Computed values

Formula & Symmetry & Case & Functional & Remark & Result & observed \\
\hline
ordered MoSe$_{1.5}$Te$_{0.5}$ & P3m1, No. 156 & (0001) biaxial strain, ε = -1.6% & PBE+D3(BJ) & - & energy relative to the unstrained structure 7.261 meV/atom; average of the two in-plane principal stresses (tension taken as positive) -3.472 GPa & - \\
MoS2 & - & sheet, +3% uniaxial strain along a shortest lattice vector & GGA-PBEsol & - & calculated energy gap 1.5 eV & - \\
Ag$_6$Mg & I4/mmm, No. 139 & - & PET-OMat-S (machine-learned potential) & - & average volume per atom 18 Å³ per atom & - \\
Se$_3$W & P6/mmm, No. 191 & - & rev-vdW-DF2 & - & average volume per atom 33 Å³ per atom & - \\
BBe$_2$F$_2$KO$_3$ & R-3c, No. 167 & +2.4% strain applied along the [0001] axis & r²SCAN & - & energy relative to the unstrained structure 0.063 meV/atom; stress along the uniaxial loading direction (positive for tension) 0.614 GPa & - \\
Mg$_4$O$_7$Zn$_3$ & C2/m, No. 12 & ordered C2/m structure with 52% unlike-atom pairs & MACE-MPA-0 (machine-learned potential) & - & compression modulus 161 GPa & - \\
Ge$_5$Si$_9$ & Cm, No. 8 & applied [001]–[010] shear of +1.2% & Tersoff (force field) & - & energy relative to the unstrained structure 0.610 meV/atom; shear stress component 0.789 GPa & - \\
Sc2InGaO6 & R3 & - & SevenNet-l3i5 (machine-learned potential) & - & enthalpy of formation -2.6 eV/atom & - \\
ordered Al$_{0.5}$Ga$_{1.5}$O$_3$ & Cm, No. 8 & - & HSE06@PBE & - & calculated energy gap 4.6 eV & Al0.5Ga1.5O3 (alloy, monoclinic beta, C2/m): band gap = 5.15 eV (film, XPS energy loss onset) \\
ordered Sn$_{0.5}$Si$_{0.5}$O$_2$ & I-4, No. 82 & (110) biaxial strain, ε = +1% & WC & - & effective mass of electrons 0.62 m_0 & - \\
ordered Cs$_{0.5}$Rb$_{0.5}$Ga$_3$ & Cm, No. 8 & - & SevenNet-l3i5 (machine-learned potential) & without LO-TO splitting & highest optical phonon frequency at Γ 193 cm^-1 & - \\
ordered Ge$_{0.25}$Si$_{0.75}$ & P3m1, No. 156 & (0001) biaxial strain, ε = +2.4% & Tersoff (force field) & - & energy relative to the unstrained structure 14.82 meV/atom; average of the two in-plane principal stresses (tension taken as positive) 4.637 GPa & - \\
CdO & P6$_3$mc, No. 186 & - & SevenNet-l3i5 (machine-learned potential) & - & Voigt–Reuss–Hill shear modulus 20.00 GPa; VRH Young's modulus 56.25 GPa; elastic stiffness coefficient c$_{11}$ 129.6 GPa; elastic stiffness coefficient c$_{12}$ 93.14 GPa; elastic stiffness coefficient c$_{13}$ 79.26 GPa; elastic stiffness coefficient c$_{33}$ 137.3 GPa & - \\
NbTaSi2 & Pmm2 & -3% uniaxial strain along [001] & SCAN & - & electronic density of states near the Fermi level (within about 0.2 eV) 0.365 states/eV per atom; ⟨v$_F$⟩ 7.366 10⁵ m/s & - \\
hexagonal diamond Si & - & - & GFN1-xTB (tight binding) & - & average volume per atom 22 Å³ per atom & Si (Fd-3m): volume = 20.02 Å³/atom (298 K, diffraction) \\
ordered Cd$_{0.5}$Zn$_{0.5}$S & P3m1, No. 156 & - & GGA-PBEsol & - & length of lattice vector a 3.937 Å; unit-cell edge length c 6.532 Å; mass density 4.581 g/cc; average nearest-neighbour interatomic distance 2.373 Å; min. Cd–1NN distance 2.485 Å; maximum first-shell Cd–neighbour separation r$_{max}$ 2.514 Å & - \\